First-principles data

crystal; symmetry; case; functional; remark; result; experiment
Ga₆AlP₅As₂; R3m; -; BEEF-vdW; -; computed direct band gap 1.343 eV; -
BaZrAs₂O₈; C2/m; -; DD-r2SCANH; -; computed direct band gap 7.452 eV; -
Ge₂Si; I4̄m2; applied [001]–[110] shear of +4.5%; DFT-PBEsol; doubtful: the gap is so narrow that the bands may be crossed or inverted; computed direct band gap 0.218 eV; -
MgZrF₆; R3̄; -; revPBE0+SOC; -; computed direct band gap 9.945 eV; -
BaScCuSe₃; Cmcm; lattice fixed to that of BaScCuS₃; DFT-HSE06; -; computed direct band gap 1.605 eV; -
Mg₂ZnCdTi₂O₈; Imm2; -; PBE0; -; "computed direct band gap 4.711 eV; G_Hill 64.65 GPa; Young's modulus (Voigt–Reuss–Hill average) 171.1 GPa; isotropic Poisson ratio (VRH) 0.323; isotropic aggregate VP 7.209 km s⁻¹; polycrystalline transverse sound velocity 3.687 km s⁻¹"; -
Mg₂CdZn₃Te₆; P3m1; ε_biax = +0.8% in the (0001) plane; GW (G0W0@HSE06); -; computed direct band gap 2.525 eV; -
BaAg₂SnS₄; I222; ε = -3.6% along [010], all other strain components zero; TASK; -; computed direct band gap 1.854 eV; -
B2 BaTe; -; -1.5% (001) biaxial strain, out-of-plane dimension fixed; DD-RSH-CAM; -; computed direct band gap 1.655 eV; -
CaZn₂PBr₃; Pm; -; DD-RSH-CAM; -; computed direct band gap 3.737 eV; -
chalcopyrite ZnGeP₂; -; ε_biax = +0.5% in the (110) plane; HSEsol+SOC; -; "computed direct band gap 1.943 eV; strain energy per atom 0.592 meV/atom; average in-plane stress (σxx + σyy)/2 (tensile > 0) 0.962 GPa"; unstrained ZnGeP2 (chalcopyrite, I-42d): smallest direct gap = 2.37 eV (300 K, A transition, pseudodirect material)
ScNbO4; I41/a; -; DFT-HSE06; -; computed direct band gap 5.235 eV; ScNbO4 (monoclinic wolframite-type, P2/c): band gap = 4.8 eV (powder, UV-vis diffuse reflectance)
CsInO₂; R3̄m; -; DFT-HSE06; -; computed direct band gap 3.616 eV; -
Ga₂AlP₂As; Imm2; -; DFT-HSE06; -; "computed direct band gap 2.509 eV; directionally averaged hole effective mass (harmonic mean) 0.241 m_0"; -
MgZnTe₂; P4̄m2; under uniaxial strain of +1.2% in the [001] direction; DFT-HSE06; -; computed direct band gap 2.471 eV; -
RbLiWO₄; I4̄; -; evGW0@PBEsol; -; computed direct band gap 7.173 eV; -